Calculated properties

Task: estimate the vdW-DF-C09 result for monoclinic Ag$_{2}$CO$_{3}$ (+1.5% biaxial strain in the (100) plane).
Answer: V/N 12 A^3/atom
Experiment gives unstrained Ag2CO3 (P21/m) a volume of 12.57 Å³/atom (diffraction).

Q: What does EAM (force field) give for CoNi2Cu in C2/m (-1% biaxial strain in the (001) plane)?
A: The V/N is 11 A^3/atom.

Q: What does rev-vdW-DF2 give for orthorhombic FeSe in Cmme, No. 67?
A: The V/N is 18 A^3/atom.
Experiment gives FeSe (P4/nmm) a volume of 19.65 Å³/atom (293 K, diffraction).

Q: What does DFT (PBEsol) give for orthorhombic TaTi$_{3}$Si$_{4}$ in Pmmm, No. 47 (-1% uniaxial strain along [001])?
A: The maximum first-shell Si–neighbour separation r$_{max}$ is 2.888 Å and the mean lateral strain ε$_{lat}$ is 0.458 %.

Q: What does DFT (LDA) give for rhombohedral MgFeO$_{3}$ in R$\bar{3}$, No. 148 (+1% uniaxial strain along [0001])?
A: The net spin moment is 0.4 μB per atom.

Q: What does DFT (PBE) give for hexagonal TaW$_{2}$CN$_{2}$ in P$\bar{6}$m2, No. 187?
A: The average DOS within approximately ±0.2 eV of the Fermi level is 0.318 states/eV per atom.

Task: estimate the DFT (LDA) result for tetragonal RbGaCuAs$_{2}$ in P$\bar{4}$m2, No. 115 (at 2 GPa).
Answer: relative volume change -4.436 %

Task: estimate the DFT (LDA) result for orthorhombic Sb$_{2}$Se$_{3}$ in Pnma, No. 62.
Answer: calculated band gap 0.7 eV
As measured, Sb2Se3 (Pnma) has a band gap of 1.2 eV (orthorhombic, 0 K, approximate).

Task: estimate the revPBE+D3(BJ) result for monoclinic GeSiO$_{4}$ in Pc, No. 7 (+3% biaxial strain in the (001) plane, other dimensions held).
Answer: calculated band gap 4.8 eV

Q: What does rev-vdW-DF2 give for NbMoSe4 in P-6m2?
A: The average DOS within approximately ±0.2 eV of the Fermi level is 0.474 states/eV per atom.

Q: What does DFT (PBEsol) give for rhombohedral InGaZnO$_{4}$ in R3m, No. 160 (+2% biaxial strain in the (0001) plane, other dimensions held)?
A: The half-trace of the in-plane stress tensor (compression negative) is 7.025 GPa.

Task: estimate the DFT (r2SCAN) result for orthorhombic HfGeO$_{4}$ in Cmmm, No. 65.
Answer: electron effective mass 0.34 m_e

Task: estimate the DFT (LDA) result for HfTiO4 in Cmmm.
Answer: calculated band gap 2.0 eV
As measured, HfTiO4 (orthorhombic, Pbcn) has an optical gap of 3.42 eV (film, annealed, indirect allowed transition, XPS Hf:Ti 0.38:0.62, optical absorption).

Q: What does GW (G0W0 from PBE) give for H2CdO2 in P-3m1 (-1% biaxial strain in the (0001) plane)?
A: The calculated band gap is 3.6 eV.
Measurements on H2CdO2 (P-3m1) find a band gap of 4.45 eV (nanostructure, 40 nm, optical absorption).

Task: estimate the DFT (PBE) result for Al5P4As in Imm2 (remark: doubtful).
Answer: electron effective mass 0.33 m_e

Task: estimate the DFT (PBEsol) result for tetragonal Al$_{2}$Cu in I4/mcm, No. 140 (at 9 GPa).
Answer: unit cell dimension a 5.853 Å, unit-cell parameter c 4.712 Å, crystallographic density D$_{x}$ 4.835 g/cm^3 and mean nearest-neighbour distance 2.451 Å
When Al2Cu (C16, I4/mcm) at ambient pressure is measured, the density is 4.357 g/cm³. When Al2Cu (Al2Cu type (tI12), I4/mcm) at ambient pressure is measured, a = 6.063, c = 4.872 Å.

Q: What does DFT (PBEsol) give for tetragonal PdCo$_{2}$Pt$_{3}$Ni$_{2}$ in P4mm, No. 99?
A: The average DOS within approximately ±0.2 eV of the Fermi level is 1.264 states/eV per atom, the spin polarization near E$_{F}$ is -60.83 % and the maximum local spin moment is 1.912 Bohr magnetons.

Q: What does DFT (PBEsol) give for monoclinic Ta$_{2}$PdCoSi$_{4}$ in Pm, No. 6 (at 3 GPa)?
A: The unit cell dimension a is 4.705 Å, the lattice parameter b is 3.776 Å, the unit-cell parameter c is 6.261 Å, the crystallographic density D$_{x}$ is 9.557 g/cm^3, the mean nearest-neighbour distance is 2.439 Å and the mean bond length between the Ta site and its 7 nearest neighbours is 2.571 Å.

Q: What does DFT (PBE) give for cubic Ce$_{3}$Al in Pm$\bar{3}$m, No. 221?
A: The calculated band gap is 0.0 eV.
When Ce3Al (α, Ni3Sn type, P63/mmc) is measured, the band gap is 0 eV (a metal, no gap).

Task: estimate the SevenNet-0 (machine-learned potential) result for tetragonal Mg$_{5}$Cd$_{2}$O$_{7}$ in I4/mmm, No. 139 (remark: without LO-TO splitting).
Answer: top zone-centre optical mode 574 cm-1

Q: What does DFT (r2SCAN) give for a sheet of WMoTe4 (+1% biaxial strain in its plane)?
A: The electron affinity (EA) is 3.8 eV.

Task: estimate the DFT (LDA) result for monoclinic Ga$_{3}$AlN$_{4}$ in Pm, No. 6 (+2.4% uniaxial strain along [010]).
Answer: m$_{h}$* (harmonic average over directions) 0.601 m_e

Q: What does DFT (r2SCAN) give for trigonal Pb$_{2}$Si$_{4}$CGe$_{5}$ in P3m1, No. 156 (at 1.5 GPa)?
A: The calculated band gap is 0.0 eV.

Q: What does rigid-ion Morse (force field) give for monoclinic GeSi$_{2}$O$_{6}$ in C2, No. 5?
A: The V/N is 14 A^3/atom.

Task: estimate the PBE0@PBE result for orthorhombic Al$_{4}$P$_{2}$AsSb in Pmm2, No. 25 (+3% uniaxial strain along [001], other dimensions held).
Answer: calculated E$_{g}$ (direct) 2.001 eV

Q: What does PBE+D3(BJ) give for hexagonal GaVTe$_{4}$ in P$\bar{6}$m2, No. 187?
A: The net spin moment is 0.1 μB per atom.

Task: estimate the DFT (PBEsol) result for 3R-CaGe2 in R-3m.
Answer: formation energy per atom -0.5 eV per atom

Task: estimate the DFT (PBEsol) result for orthorhombic CoPd$_{2}$Ni in Pmm2, No. 25.
Answer: unit cell dimension a 2.636 Å, lattice parameter b 3.607 Å, unit-cell parameter c 5.326 Å, crystallographic density D$_{x}$ 10.84 g/cm^3 and mean nearest-neighbour distance 2.502 Å

Q: What does DFT (PBE) give for trigonal Pt$_{2}$NiCu$_{3}$ in P$\bar{3}$m1, No. 164 (+1% biaxial strain in the (0001) plane)?
A: The average DOS within approximately ±0.2 eV of the Fermi level is 0.849 states/eV per atom, the spin polarization near E$_{F}$ is -49.91 %, the maximum local spin moment is 0.727 Bohr magnetons, the E(ε) − E(0) is 2.507 meV per atom and the half-trace of the in-plane stress tensor (compression negative) is 3.055 GPa.

Q: What does DFT (r2SCAN) give for c-ZrO$_{2}$?
A: The VRH Poisson's ratio is 0.307, the v$_{L}$ (polycrystal) is 8.123 km s⁻¹, the S-wave velocity of the polycrystalline material is 4.287 km s⁻¹ and the Debye temperature from elastic constants is 641.6 K.
Experimentally, ZrO2 (Fm-3m) has a Poisson's ratio of 0.31 (cubic, 298 K). Experimentally, ZrO2 (phase not stated) has a longitudinal speed of sound of 7020 m/s (ceramic, sample density 5.70 g/cm3) and a transverse speed of sound of 3660 m/s (ceramic, sample density 5.70 g/cm3).

Task: estimate the rSCAN result for tetragonal TlAl$_{2}$CP in P4mm, No. 99 (remark: doubtful: it includes the strain energy of another functional's geometry).
Answer: formation energy per atom 0.0 eV per atom

Q: What does MACE-MPA-0 (machine-learned potential) give for Ga3PAs2 in P3m1?
A: The polycrystalline shear modulus in the Voigt-Reuss-Hill approximation is 38.24 GPa, the polycrystalline Young's modulus (Hill) is 97.36 GPa, the elastic modulus C$_{11}$ is 128.9 GPa, the elastic modulus C$_{12}$ is 46.46 GPa, the elastic modulus C$_{13}$ is 38.76 GPa and the elastic modulus C$_{33}$ is 137.4 GPa.